{"formula": "Co1 Ge2 Ni3 Si2", "sg": "Pm, monoclinic", "case": "+3% strain applied along the [010] axis", "xc": "DFT-PBEsol", "atomic volume [Å3/atom]": 12.4}
{"formula": "ZnNiPCl", "sg": "I-4m2", "case": "at 6 GPa", "xc": "DFT-PBE", "atomic volume [Å3/atom]": 16.0}
{"formula": "intermetallic InGa2Bi3", "sg": "I-4m2, tetragonal", "case": "+2% isotropic strain within the (001) plane", "xc": "DFT-PBE", "atomic volume [Å3/atom]": 36.3}
{"formula": "chalcopyrite MgSiP2", "sg": "I-42d, tetragonal", "xc": "PET-OMAD-S (machine-learned potential)", "atomic volume [Å3/atom]": 20.7, "experiment": "volume = 20.65 Å³/atom (diffraction)"}
{"formula": "intermetallic Ni3CuIn2", "sg": "P-6m2, hexagonal", "case": "at 3 GPa", "xc": "PET-OMat-S (machine-learned potential)", "atomic volume [Å3/atom]": 14.0}
{"formula": "full-Heusler Rh2MnSi", "xc": "DFT-PBEsol", "atomic volume [Å3/atom]": 12.9}
{"formula": "CuAu-type CuInTe2", "xc": "DFT (LDA)", "atomic volume [Å3/atom]": 28.4, "experiment": "CuInTe2 (I-42d): volume = 29.33 Å³/atom (diffraction)"}
{"formula": "indium gallium aluminum arsenide (In4GaAlAs6)", "sg": "Cm, monoclinic", "xc": "DFT (LDA)", "atomic volume [Å3/atom]": 26.0}
{"formula": "ZrMn6Sn6", "sg": "P6/mmm", "xc": "CHGNet 0.3.0 (machine-learned potential)", "atomic volume [Å3/atom]": 17.4}
{"formula": "intermetallic LuVIn", "sg": "Fmm2, orthorhombic", "case": "+0.75% isotropic strain within the (010) plane", "xc": "MACE-MPA-0 (machine-learned potential)", "atomic volume [Å3/atom]": 21.7}
{"formula": "C2 N4 Nb3 W3", "sg": "Cm, monoclinic", "case": "+0.75% isotropic strain within the (001) plane", "xc": "DFT-r2SCAN", "atomic volume [Å3/atom]": 10.6}
{"formula": "InBN2", "sg": "Pmmn", "xc": "rev-vdW-DF2", "atomic volume [Å3/atom]": 11.3}